Computed values

ordered Ta<sub>1.5</sub>Nb<sub>0.5</sub>VN<sub>3</sub> (space group P3) | PET-OMAD-S (machine-learned potential) | mean atomic volume: 10.6 A^3/atom
BiSi<sub>2</sub>NbO<sub>8</sub> (space group I-4m2) | DFT (PBE) | ΔH<sub>f</sub>: -2.29 eV atom⁻¹
rock-salt YN (space group Fm-3m) | HSE06@PBE | calculated largest energy gap near the Fermi level: 1.265 eV | calculated E<sub>LUMO</sub> − E<sub>HOMO</sub>: 1.265 eV; vs experiment: band gap 1.5 eV
Zr4S5O3 (space group Pm) | DFT (PBEsol) | mean atomic volume: 18.3 A^3/atom
Al3GaAs4 (space group P-43m) | DFT (PBEsol) (remark: doubtful: it includes the strain energy of another functional's geometry) | mixing energy relative to AlAs and GaAs in the F-43m structure: 3.026 meV atom⁻¹
BN (space group P-6m2), two-dimensional structure, thickness of 4 layers | DFT-LDA (remark: doubtful) | valence band maximum below the vacuum level: 6.26 eV
Rh, (0001) film, about 11 Å thick | DFT (PBEsol) | WF: 5.37 eV
GeTe<sub>3</sub>S (space group Cm), two-dimensional structure, thickness of 2 layers | rev-vdW-DF2 (remark: doubtful) | WF: 5.16 eV
ordered Ga<sub>0.5</sub>Al<sub>0.5</sub>Sb (space group P-4m2) | RPBE | calculated largest energy gap near the Fermi level: 0.711 eV | calculated E<sub>LUMO</sub> − E<sub>HOMO</sub>: 0.711 eV
LuOF (space group R-3m), (0001) surface plane, 12.4 Å thin film | DFT-LDA | electron affinity (EA): 2.30 eV
ordered Ge<sub>0.25</sub>Si<sub>0.75</sub> (space group R3m), neutral point defect V<sub>Si</sub> (site 3 of 6), 32-atom simulation cell, Si-rich chemical potentials | DFT (PBEsol) (remark: doubtful: the cell, or its vacuum, may be too small for this result) | defect formation energy: 2.83 eV
LuTlAsCl (space group R3m) | SevenNet-0+D3(BJ) (machine-learned potential) | ΔH<sub>f</sub>: -1.25 eV atom⁻¹
GaAlO3 (space group P1), neutral Al-on-Ga antisite (6-fold site), 30-atom cell, from the pure elements | DFT (PBEsol) | defect formation energy: -2.98 eV
MgZn4O5 (space group Cm) | DFT (PBEsol) | mean interatomic distance between zinc and its 4 nearest neighbouring atoms: 1.972 angstrom
alpha-GeSe (space group Pnma), sheet, 4 layers | DFT-LDA | valence band maximum below the vacuum level: 4.47 eV; vs experiment: GeSe (orthorhombic (GeS-type, Pnma)): ionisation energy 5.47 eV (photoemission)
Ni<sub>3</sub>PtPd<sub>2</sub>Au<sub>2</sub> (space group Fmm2) | revPBE (remark: doubtful: the average over energy may be far from the value at the Fermi level itself, and can even change the other way) | mean density of states in a window of roughly ±0.4 eV centred on E<sub>F</sub>: 1.364 states/eV per atom | spin polarisation in the vicinity of the Fermi level: -59.94 %
CrSBr (space group Pmmn), two-dimensional structure, 1L nanosheet | r²SCAN+rVV10 | electron affinity (EA): 5.43 eV
GaAs, (110)-cut slab, approx. thickness 8 Å, Sb instead of the outermost As | DFT-LDA | calculated lowest direct bandgap: 0.911 eV
thortveitite-type Sc<sub>2</sub>Si<sub>2</sub>O<sub>7</sub>, point defect Sb<sub>Si</sub>, 1 out of 6 | DFT-LDA | total spin magnetic moment of the cell: 1 μ_B | largest single-site spin moment (m<sub>max</sub>): 0.294 μ_B
Sn<sub>2</sub>PbSeTe<sub>2</sub> (space group P3m1), (11-20) surface plane, 6.6 Å thin film | DFT (PBEsol) | electron affinity (EA): 4.10 eV
ordered BaTe<sub>0.25</sub>S<sub>0.75</sub> (space group Pm-3m) | DFT (PBEsol) | conduction-band effective mass: 0.40 m_0
ordered PbSnSe<sub>0.5</sub>S<sub>1.5</sub>, two-dimensional structure | PW91 (remark: doubtful: it includes the strain energy of another functional's geometry) | mixing energy relative to isostructural PbSnS<sub>2</sub> and PbSnSe<sub>2</sub> sheets: 15.69 meV atom⁻¹
ZnSnO3 (space group R32), neutral Zn vacancy, 40-atom cell | r2SCAN meta-GGA | total spin magnetic moment of the cell: 2 μ_B | largest single-site spin moment (m<sub>max</sub>): 0.243 μ_B
α-SnO, two-dimensional structure, 1L nanosheet | DFT-LDA | energy of cleavage: 0.59 J m-2
Fe, (001)-cut slab, approx. thickness 8 Å, Co instead of the outermost Fe | DFT (PBE) (remark: doubtful: the cells may be in different spin or electronic states, so their differences needn't come from the stated change) | magnetization M: 2.24 μ_B/atom
MoP (space group P63/mmc), (10-10) surface, 5.5 Å film | DFT (PBEsol) | WF: 4.82 eV
ordered Hf<sub>0.5</sub>Ti<sub>0.5</sub>N (space group P4/mmm), (1 1 0) surface plane, 8.7 Å thin film | DFT (PBE) | WF: 2.24 eV
NaLiCl2 (space group R-3m), (11-20) surface, 5.6 Å film | PBE+D3(BJ) | electron affinity (EA): 1.90 eV
Mg<sub>2</sub>ZnO<sub>3</sub> (space group P-3m1) | r2SCAN meta-GGA | calculated band-gap energy: 3.90 eV
ordered Cd<sub>0.125</sub>Zn<sub>0.875</sub>S (space group P3m1), neutral point defect V<sub>S</sub> (site 8 of 8), 48-atom supercell | HSE06@PBE | calculated largest energy gap near the Fermi level: 2.447 eV | calculated E<sub>LUMO</sub> − E<sub>HOMO</sub>: 2.447 eV
HfSTe (space group P3m1) | PBE+D3(BJ) | mean atomic volume: 25.2 A^3/atom
Li<sub>2</sub>Mg<sub>4</sub>CoAu (space group R-3m) | DFT (PBEsol) | mean density of states in a window of roughly ±0.2 eV centred on E<sub>F</sub>: 0.529 states/eV per atom